DFT results

## In3O2 in P-3m1
PBEsol results
mass density: 6.95 g cm⁻³
energy relative to competing phases: 55 meV/atom
density of states at the Fermi level: 0.18 per eV per atom

## SrPbCu4O4 in P21/c
r²SCANh results
cell volume per atom: 15.4 Å3/atom

## NaIO3 in R3c
r²SCAN results
mass density: 4.22 g cm⁻³
energy relative to competing phases: 32 meV/atom
E_coh per atom: 3.10 eV per atom
expt.: NaIO3 (orthorhombic, Pnma): density = 4.277 g/cm³ (290.65 K)

## Al₂BiP in I-42d, tetragonal
r²SCAN results
formation energy from the elements: -0.32 eV per atom

## TlBi₃Te₂I₆ in C2, monoclinic
HSE06 with spin-orbit coupling results
calculated band gap: 0.99 eV

## MnO in I-4m2, tetragonal
r²SCAN results
cell volume per atom: 12.8 Å3/atom
expt.: MnO (Fm-3m): volume = 10.97 Å³/atom (diffraction)

## NiMn(CO₃)₂ in R-3, rhombohedral, temperature: 300
Boltzmann equation in r²SCAN+U results
average phonon linewidth-to-frequency ratio at room temperature from the Boltzmann transport equation with r2SCAN+U: 1.28 %
κC/(κP + κC) at room temperature (r2SCAN+U phonon BTE): 3.17 %

## Li₃AuAl₄Te₈ in P-4, tetragonal
r²SCAN results
cell volume per atom: 30.0 Å3/atom